Calculated properties

| crystal | space group | system | theory | remark | result | expt. |
|---|---|---|---|---|---|---|
| Sr2SnO4 | P42/ncm | substitutional Re impurity at the Sn site, 1 out of 4 | r2SCAN | - | total magnetic moment per cell 3 Bohr magnetons | - |
| Cd<sub>5</sub>SeTe<sub>4</sub> | I-4 | - | SCAN | - | calculated band gap E<sub>g</sub> 0.9 eV | Cd5SeTe4 (alloy, F-43m): band gap = 1.43 eV (photoluminescence) |
| Co<sub>5</sub>Pt<sub>2</sub> | C2/m | (1 0 0)-oriented surface, 8.0 Å thick film | r2SCAN | - | density of electronic states g(E) within roughly 0.2 eV on either side of the Fermi level 0.703 states/eV per atom; maximum atom-resolved spin moment 2.179 Bohr magnetons | - |
| Nb<sub>4</sub>ZnSnC<sub>2</sub> | P-6m2 | - | PBEsol | - | formation energy -0.5 eV per atom | - |
| Ti<sub>4</sub>WAl<sub>2</sub>C<sub>3</sub> | R3m | neutral V<sub>W</sub>, 40-atom simulation cell | r2SCAN | - | density of electronic states g(E) within roughly 0.4 eV on either side of the Fermi level 0.336 states/eV per atom | - |
| Hf<sub>2</sub>Zr<sub>2</sub>NbS<sub>10</sub> | P-3m1 | neutral S<sub>Hf</sub>, 45-atom host supercell, chemical potentials taken from the elemental phases | r2SCAN | doubtful: it includes the strain energy of another functional's geometry | defect formation energy 7.2 eV | - |
| palladium(II) sulfide | P4<sub>2</sub>/mmc | Se<sub>S</sub>, 2.78% Se doping | ωB97X | doubtful | calculated widest DOS gap near the Fermi level E<sub>F</sub> 5.036 eV; calculated electronic gap between occupied and empty levels 5.036 eV | undoped PdS (P42/m): band gap = 1.6 eV |
| BaCaZn | - | film with its surfaces parallel to the (110) planes, approximately 11 Å thick, with La on the outermost Ba sites | HISS | - | density of electronic states g(E) within roughly 0.2 eV on either side of the Fermi level 0.826 states/eV per atom | - |
| anticotunnite dimagnesium silicide | - | Cu<sub>Mg</sub> (12-fold site), 1 out of 16 | HSE06 | - | substitutional energy 0.3 eV | - |
| CoNi<sub>5</sub> | Cmmm | - | EAM (force field) | without LO-TO splitting | maximum zone-center phonon frequency (no LO-TO splitting) 324 cm-1 | - |
| BeCd2SeTe2 | Imm2 | - | PBEsol | without LO-TO splitting | maximum zone-center phonon frequency (no LO-TO splitting) 436 cm-1 | - |
| NiCo<sub>2</sub>Te<sub>4</sub> | I4<sub>1</sub>/amd | neutral Ni<sub>Co</sub>, 28-atom simulation cell | AM05 | - | density of electronic states g(E) within roughly 0.4 eV on either side of the Fermi level 0.531 states/eV per atom | - |
| ScInS<sub>3</sub> | - | neutral V<sub>S</sub> (next to 1 In and 2 Sc) in a sheet, 20-atom simulation cell | HSE12 | doubtful | CBM depth below vacuum 4.0 eV | - |
| Sr<sub>2</sub>SbBr | R-3m | (11-20)-oriented surface, 4.7 Å thick film | r2SCAN | - | IP 3.9 eV | - |
| SnGeS<sub>2</sub>Se<sub>2</sub> | P2<sub>1</sub>/m | Si<sub>Sn</sub>, 1 out of 4 | r²SCAN+rVV10 | - | substitutional energy 0.1 eV | - |
| MgZrSb<sub>2</sub> | P-3m1 | - | PBEsol | - | density of electronic states g(E) within roughly 0.4 eV on either side of the Fermi level 0.363 states/eV per atom | - |